DFT (r2SCAN) run on Ag4NaF5 in I4/m finished: K0 = 66 GPa
DFT (r2SCAN) run on Al4Bi2O9 in Pbam finished: K0 = 122 GPa; vs experimental value: bulk modulus = 122 GPa (synchrotron powder XRD in diamond anvil cell)
r2SCAN+U run on VMg4O5 in R-3m finished: K0 = 170 GPa
DFT (r2SCAN) run on Sn7Fe5 in I4mm finished: K0 = 65 GPa
DFT (r2SCAN) run on calcite-type AlBO3 in R-3c finished: K0 = 227 GPa; vs experimental value: bulk modulus = 207.2 GPa (synchrotron powder XRD in a diamond anvil cell at room temperature)
DFT (r2SCAN) run on Mn5C2 in C2/c finished: K0 = 139 GPa
DFT (r2SCAN) run on Al finished: K0 = 95 GPa; vs experimental value: bulk modulus = 75 GPa (293 K)
DFT (r2SCAN) run on Bi6IO12 in R-3 finished: K0 = 70 GPa
DFT (r2SCAN) run on AlNi7As2 in I4/mmm finished: K0 = 181 GPa
DFT (r2SCAN) run on IrOs3Er2 in P63/mmc finished: K0 = 229 GPa
r2SCAN+rVV10 run on AgTe5 in Cmcm finished: K0 = 52 GPa
DFT (r2SCAN) run on Rb6O2Te in P4/mmm finished: K0 = 17 GPa
DFT (r2SCAN) run on Ti6CN2 in C2/m finished: K0 = 185 GPa
DFT (r2SCAN) run on Pr3Ge2Si2 in Immm finished: K0 = 81 GPa
DFT (r2SCAN) run on B2 MgAu in Pm-3m finished: K0 = 93 GPa
DFT (r2SCAN) run on BeZnSe2 in I-42d finished: K0 = 72 GPa